DFT results

Compound  Space group  Method  V/N [A^3/atom]  observed
Hf2NbTa2C5  Imm2  r2SCAN  11.6  -
cubic cadmium selenide  F-43m  WC  27.9  CdSe (P63mc): volume 28.05 Å³/atom (diffraction)
In2GaAlS6  R3  PBE  20.4  -
trigonal GaSc2N3  P-3m1  PET-OMAD-S (machine-learned potential)  10.6  -